DFT results

Janus SnSSe, ε_[11-20] = +1.2%, uniaxial by PBE+D3 => calculated band-gap energy 0.78 eV; vs measured: SnSSe (alloy, P-3m1): band gap = 1.59 eV (nanostructure, diffuse reflectance)
tetragonal BaTiO3 (space group P4mm), -0.75% biaxial strain in the (001) plane by LDA => calculated band-gap energy 1.80 eV; vs measured: BaTiO3 (P4mm): band gap = 3.3 eV (n-type)
ordered AlP0.25As0.75 (space group Pmm2, orthorhombic) by GW (G0W0@PBE) => calculated band-gap energy 1.95 eV
Ba2LaTaO6 (space group Amm2, orthorhombic) by PBE => calculated band-gap energy 2.73 eV
Nb3VO8 (space group Cmmm), +2.4% uniaxial strain along [001] by HSE06 => calculated band-gap energy 0.00 eV
MoSSe (space group P-3m1, trigonal) by rev-vdW-DF2 => calculated band-gap energy 0.66 eV; vs measured: MoSSe (Janus 1H monolayer, P3m1): optical gap = 1.75 eV (monolayer, 77 K, photoluminescence)
RuPdGe2 (space group Pmn21, orthorhombic), under biaxial strain of -0.75% in the (100) plane by RPBE => calculated band-gap energy 0.00 eV
6H-germanium carbide (space group P63mc, hexagonal), initial structure: P63mc by LDA => calculated band-gap energy 2.04 eV
LaFeO3 (lanthanum ferrite) (space group R-3c, rhombohedral), external pressure of 3 GPa by SCAN => calculated band-gap energy 0.00 eV
AlBN2 (space group P-6m2, hexagonal) by HSE06 => calculated band-gap energy 3.78 eV
Mn3Pt3Ni2 (space group P4mm, tetragonal), lattice parameters set to Mn3Co3Ni2 values by PBEsol => calculated band-gap energy 0.00 eV
ordered Sn0.5Ge0.5Te, atomically thin sheet, +2% in-plane biaxial strain by revPBE => calculated band-gap energy 0.89 eV
AlInGa4P4As2 (space group Cm, monoclinic), under biaxial strain of -2% in the (100) plane by HSE06 => calculated band-gap energy 1.91 eV
Mo3InTe3 (space group P63/m, hexagonal), under biaxial strain of +0.5% in the (11-20) plane by PBE => calculated band-gap energy 0.00 eV; vs measured: unstrained Mo3InTe3 (P63/m): band gap = 0 eV (a metal, no gap)
InGaAsP (space group P1) by PBE => calculated band-gap energy 0.15 eV
ordered Ga0.5Al0.5N (space group P3m1, trigonal), +1.5% biaxial strain parallel to (10-10), zero out-of-plane strain by HSE06@PBE => calculated band-gap energy 3.62 eV
Cs2InAlCl6 (space group Fm-3m, cubic) by HSE06@PBE => calculated band-gap energy 3.48 eV
MgO (magnesium oxide), ε_[111] = +3%, uniaxial by rSCAN => calculated band-gap energy 4.89 eV; vs measured: unstrained MgO (rock-salt, Fm-3m): band gap = 7.8 eV (approximate)
BN (boron nitride) (space group Fmm2, orthorhombic), ε_[001] = -2%, uniaxial by HSE06@PBE => calculated band-gap energy 4.76 eV; vs measured: unstrained BN (hexagonal, P63/mmc): band gap = 6.4 eV (approximate)
alpha-cesium lead chloride by PBEsol => calculated band-gap energy 2.08 eV
RuPdGe (space group P4/nmm, tetragonal), +3% biaxial strain parallel to (001), zero out-of-plane strain by PBEsol => calculated band-gap energy 0.00 eV
CdZnSeTe (space group P3m1), +1.6% uniaxial strain along [11-20] by HSE06@PBE => calculated band-gap energy 1.51 eV
CdZn3O4 (space group Pm) by HSE06 => calculated band-gap energy 1.87 eV; vs measured: CdZn3O4 (alloy, P63mc): band gap = 2.46 eV (film, near-band-edge luminescence)
beta-tin selenide (space group Cmcm, orthorhombic) by LDA (remark: doubtful: the k-points may have missed a band edge, or a crossing of bands) => calculated band-gap energy 0.27 eV; vs measured: SnSe (orthorhombic alpha-SnSe, Pnma): band gap = 0.96 eV (single crystal, 300 K)